PET-OMat-S (machine-learned potential) run on tetragonal Mo2B finished: volume per atom = 12 A^3/atom [expt.: volume = 12.15 Å³/atom (diffraction)]
hybrid DFT (HSE06) run on TaTi3P2 [I4mm] finished: volume per atom = 15 A^3/atom
BEEF-vdW run on Cu3AsS4 [P-43m], -2% biaxial strain in the (111) plane finished: volume per atom = 19 A^3/atom [expt.: unstrained Cu3AsS4 (Pmn21): volume = 18.46 Å³/atom (diffraction)]
optB88-vdW run on ordered ZrSi0.5Ge0.5 [Fm-3m], at 12 GPa finished: volume per atom = 17 A^3/atom
N12 run on Mg3La3IrPd2 [P-62m] finished: volume per atom = 23 A^3/atom
DFT (r2SCAN) run on MgPbZn2Te4 [Amm2] finished: volume per atom = 34 A^3/atom
DFT (PBEsol) run on Ti4Mo [I4/m], +1.5% uniaxial strain along [100] finished: volume per atom = 16 A^3/atom
rev-vdW-DF2 run on ordered Ga0.875Al0.125Te0.375Se0.625 [P3m1], -1.5% biaxial strain in the (0001) plane finished: volume per atom = 27 A^3/atom
PET-OMat-S (machine-learned potential) run on Hf4CoNi3Si4 [Pmm2] finished: volume per atom = 16 A^3/atom
DFT (PBEsol) run on WO3 [Pbcn], +2.4% uniaxial strain along [001] finished: volume per atom = 14 A^3/atom [expt.: unstrained WO3 (P21/c): volume = 13.24 Å³/atom (diffraction)]
DFT (r2SCAN) run on ordered FeTe0.5Se0.5S [Pm] finished: volume per atom = 16 A^3/atom
DFT (r2SCAN) run on ordered Mg0.25Cd0.75Se0.25Te0.75 [Amm2] finished: volume per atom = 33 A^3/atom
SevenNet-0 (machine-learned potential) run on Cu2UF6 [P321] finished: volume per atom = 13 A^3/atom
MACE-MPA-0 (machine-learned potential) run on MgSnZn2O4 [P2/m] finished: volume per atom = 12 A^3/atom
PET-OMat-S (machine-learned potential) run on ordered In0.75Ga0.25As0.25Sb0.75 [R3m], +0.8% biaxial strain in the (10-10) plane finished: volume per atom = 34 A^3/atom
rev-vdW-DF2 run on SrBi2O4 [C2/m] finished: volume per atom = 18 A^3/atom
GFN1-xTB (tight binding) run on TiV3C3 [R3m] finished: volume per atom = 10 A^3/atom
DFT (LDA) run on CaZn2O3 [Immm] finished: volume per atom = 11 A^3/atom
TM run on MnAl [Pm-3m] finished: volume per atom = 12 A^3/atom
r2SCAN+rVV10 run on Pb2CdBr6 [P-31m] finished: volume per atom = 33 A^3/atom
hybrid DFT (HSE06) run on BaZrPbO5 [C2/c], -1% biaxial strain in the (100) plane finished: volume per atom = 16 A^3/atom
DFT (r2SCAN) run on ordered Mg0.5Cd0.5S0.25Se0.75 [P3m1] finished: volume per atom = 27 A^3/atom
DFT (PBEsol) run on Sc4NiIn3 [P4/mmm], spins alternating (110) planes finished: volume per atom = 20 A^3/atom
PET-MAD-S 1.6 (machine-learned potential) run on SnGeCSi5 [P222] finished: volume per atom = 19 A^3/atom
MACE-MPA-0 (machine-learned potential) run on Hf2CoAl3 [Cmmm] finished: volume per atom = 17 A^3/atom
HISS run on YSi2 [Fm-3m] finished: volume per atom = 24 A^3/atom [expt.: YSi2 (P6/mmm): volume = 17.71 Å³/atom (diffraction)]
DFT (PBEsol) run on NaAu3HfTe4 [P-43m] finished: volume per atom = 30 A^3/atom
DFT (r2SCAN) run on Au3Al5 [Pmmm] finished: volume per atom = 16 A^3/atom
TPSS run on Hf2Ir2Co2InPb [P-4m2] finished: volume per atom = 17 A^3/atom
MACE-MPA-0 (machine-learned potential) run on delafossite GaCuO2 [R-3m] finished: volume per atom = 11 A^3/atom [expt.: volume = 11.32 Å³/atom (diffraction)]
SevenNet-0 (machine-learned potential) run on Ba2GaSnP [P21/m] finished: volume per atom = 36 A^3/atom
TM run on CoCuAl2 [I4/mmm], -1% uniaxial strain along [110] finished: volume per atom = 12 A^3/atom